| formula | space group | case | functional | remark | result | lab value |
|---|---|---|---|---|---|---|
| TiMo3S2Se6 | P3m1 | - | r2SCAN+D3(BJ) | - | ΔEf -0.90 eV atom⁻¹ | - |
| chalcopyrite CuAlS₂ | - | (110) plane strained biaxially by -1% | PBEsol+D3(BJ) | - | theoretical Eg^dir 1.731 eV | unstrained CuAlS2 (chalcopyrite, I-42d): band gap = 3.5 eV |
| Cd₂Mg₃S₃Se₂ | Imm2 | (010) plane strained biaxially by +1.6% | r2SCAN meta-GGA | - | a 4.210 angstrom; cell length b 4.098 angstrom; unit-cell edge length c 29.52 angstrom; ρ 3.600 g cm⁻³; average nearest-neighbor distance ⟨dNN⟩ 2.516 angstrom; shortest bond length from Cd to its first coordination sphere 2.568 angstrom | - |
| PbMn₂F₆ | P3̄1m | ferromagnetic | HSE06 hybrid DFT | - | largest on-site spin moment 4.642 μB | - |
| C3ClN | P21/m | at 4.5 GPa | HSE06+D3 | - | theoretical E_gap 4.34 eV | - |
| SrPb₂Te₃ | P3̄m1 | lattice parameters set to SrCa₂Te₃ values | HSE06+BSE | - | median optical transition energy E_med 3.026 eV | - |
| C₆H₉N₃S₂ | P2₁ | (001) plane strained biaxially by +1.2% | HSE12 | - | theoretical Eg^dir 3.226 eV; hole eff. mass (directional harmonic avg.) 2.743 m₀ | - |
| C₁₄H₈Se₂ | Pbca | - | r2SCAN+D3(BJ) | - | hole eff. mass (directional harmonic avg.) 1.556 m₀ | - |
| Zr3Ga3Al2 | Pmmm | - | optB86b-vdW | - | mean density of states in a window of roughly ±0.2 eV centred on EF 0.506 states/eV per atom | - |
| La₂PbI₂ | R3̄m | - | rev-vdW-DF2 | - | theoretical E_gap 0.26 eV | - |
| BaSrScSbO₆ | R3 | lattice parameters set to BaSrScBiO₆ values | GW (G0W0@r2SCAN) | - | theoretical Eg^dir 5.501 eV | - |
| AsS | C2/c | at 3 GPa | r2SCAN0 | - | theoretical Eg^dir 2.700 eV | - |
| MgAl₂Te₄ | I422 | at 4 GPa | HSE06 hybrid DFT | - | theoretical Eg^dir 0.441 eV | - |
| β-Ag₂MoO₄ | - | - | DFT (PBEsol) | - | mean atomic volume 13.9 Å3/atom | volume = 14.45 Å³/atom (298 K, diffraction) |
| Sn₂Si₄C₅Ge | Pmm2 | - | HSE06 hybrid DFT | - | ΔEf 0.38 eV atom⁻¹ | - |
| NbTaSi₃C₅ | P3m1 | - | SevenNet-l3i5 (machine-learned potential) | without LO-TO splitting | ω_max(Γ) 810 cm⁻¹ | - |
| AuCu₂Al | P4/mmm | - | MACE-MPA-0 (machine-learned potential) | - | softest optical mode frequency at q = 0 (negative if unstable) 82.87 cm⁻¹ | - |
| MgTiGa₂ | P4/mmm | - | r2SCAN meta-GGA | - | mean atomic volume 16.2 Å3/atom | - |
| Sr₂IrRhZn₄ | Amm2 | - | DFT (PBEsol) | - | mean atomic volume 20.7 Å3/atom | - |
| OsSe₄ | C2/m | - | optB86b-vdW | doubtful: it includes the strain energy of another functional's geometry | ΔEf -0.02 eV atom⁻¹ | - |
| Cu2CdSnSeTe3 | Cm | - | MACE-MPA-0 (machine-learned potential) | - | shear modulus (VRH average) 15.49 GPa; Hill Young's modulus EH 41.49 GPa; Poisson's ratio νH in the Hill approximation 0.339; longitudinal wave velocity of the polycrystalline aggregate 3.333 km/s; isotropic aggregate VS 1.645 km/s; θD from elastic constants 177.5 K | - |
| BeOsSi | I4mm | - | SevenNet-l3i5+D3(BJ) (machine-learned potential) | without LO-TO splitting | ω_max(Γ) 549 cm⁻¹ | - |
| Rb₂SBr₄ | I4/mmm | strained +3% in shear between [100] and [001] | GW (G0W0@r2SCAN) | - | theoretical E_gap 4.36 eV | - |
| Ag₄CuAuTa₂Te₈ | I4̄m2 | - | PET-OMat-S (machine-learned potential) | - | shear modulus (VRH average) 9.03 GPa; Hill Young's modulus EH 23.73 GPa; elastic stiffness coefficient c11 27.69 GPa; elastic stiffness coefficient c12 20.82 GPa; elastic stiffness coefficient c13 12.93 GPa; elastic stiffness coefficient c33 42.76 GPa | - |
| Ta₂Fe₃Co | R3̄m | moments aligned ↑↑↓ | PBEsol+SOC | - | theoretical E_gap 0.00 eV | - |
| Kr | Fm3̄m | - | HSE06+D3 | - | Poisson's ratio νH in the Hill approximation 0.274 | - |
| Cd3BN3 | P4/mmm | - | DFT-LDA | - | ΔEf 0.05 eV atom⁻¹ | - |
| BiSe2 | P-1 | at 4 GPa | rVV10 | - | mean atomic volume 27.2 Å3/atom | - |
| Zr₁₂Cu₃Ni | I4/mmm | - | MACE-MPA-0 (machine-learned potential) | without LO-TO splitting | ω_max(Γ) 170 cm⁻¹ | - |
| FeMn2Si2 | Immm | - | r2SCAN meta-GGA | - | mean density of states in a window of roughly ±0.2 eV centred on EF 0.366 states/eV per atom; spin polarization near the Fermi level -3.95 %; shear modulus (VRH average) 79.65 GPa; Hill Young's modulus EH 200.4 GPa; largest on-site spin moment 3.109 μB; Poisson's ratio νH in the Hill approximation 0.258 | - |
| CoMnO₂F₂ | Cmmm | - | r2SCAN meta-GGA | not the ground state | mean density of states in a window of roughly ±0.2 eV centred on EF 0.284 states/eV per atom; spin polarization near the Fermi level 10.42 %; largest on-site spin moment 3.481 μB | - |
| CaS₂ | Pa3̄ | - | r2SCAN+D3(BJ) | - | effective mass of electrons 1.57 m₀ | - |